NbRhAl (space group P63/mmc)
functional: r2SCAN meta-GGA
intensity reflection coefficient at 450 nm: 65 %
intensity reflection coefficient at 550 nm: 63 %
intensity reflection coefficient at 633 nm: 64 %
intensity reflection coefficient at 650 nm: 64 %

CeNa5Se4 (space group Immm)
functional: r²SCAN+rVV10
formation enthalpy: -1.5 eV/atom

Sm<sub>2</sub>EuBeO<sub>5</sub> (space group P2<sub>1</sub>/c, no. 14)
functional: r2SCAN meta-GGA
stiffness coefficient c<sub>46</sub>: 5.5 GPa

Rb<sub>2</sub>WO<sub>4</sub> (space group C2/m, no. 12)
functional: r2SCAN meta-GGA
volume per atom: 20 A^3/atom
experiment: volume = 20.38 Å³/atom (diffraction)

Yb<sub>2</sub>CdO<sub>2</sub>(SO<sub>4</sub>) (space group P-1, no. 2)
functional: r2SCAN meta-GGA
μ<sub>0M</sub>: 0.080 T
electron spin polarisation at ε<sub>F</sub>: -100 %

AgHg<sub>2</sub>InSe<sub>4</sub> (space group Cm, no. 8)
functional: r²SCAN+rVV10
shear modulus of elasticity: 12.1 GPa
Young modulus: 33.3 GPa
Poisson's coefficient ν: 0.38
mass density: 6.93 g/cc
K: 44.3 GPa
universal anisotropy index (5G_V/G<sub>R</sub> + K<sub>V</sub>/K<sub>R</sub> − 6): 0.35

HfAu<sub>2</sub>Zn<sub>8</sub> (space group Immm, no. 71)
functional: r2SCAN meta-GGA
400–700 nm absorption cross section per volume of a sphere in water in the small-particle limit: 11 μm²/μm³
700–1350 nm absorption cross section per volume of a sphere in water in the small-particle limit: 3.4 μm²/μm³

Ca2Ag2Si (space group C2/c)
functional: r2SCAN meta-GGA
average Bader volume of Ca: 14.7 Å^3
average Bader volume of Ag: 26.3 Å^3
average Bader volume of Si: 29.9 Å^3

Hf<sub>2</sub>ZrIrN (space group Cmcm, no. 63)
functional: r2SCAN meta-GGA
real permittivity ε′ at 633 nm: -0.08
imaginary part of the relative permittivity at 633 nm: 18

Se<sub>2</sub>F (space group P1, no. 1)
functional: r²SCAN+rVV10
electron effective mass at 2° from [1−1−1]: 0.44 m₀
effective mass of electrons at an angle of 25° to the normal of the (100) plane: 0.54 m₀
electron effective mass at 20° from [110]: 11 m₀

C<sub>12</sub>H<sub>12</sub>NaO<sub>12</sub>Y (space group C222<sub>1</sub>, no. 20)
functional: r²SCAN+rVV10
average Bader charge of Na: 0.91 e
average Bader charge of Y: 2.33 e
average Bader charge of H: 0.36 e
average Bader charge of C: 0.64 e
average Bader charge of O: -1.27 e

Mn<sub>8</sub>N (space group I4/mmm, no. 139)
functional: r2SCAN meta-GGA
real permittivity ε′ at 633 nm: 2.9
imaginary part of the relative permittivity at 633 nm: 12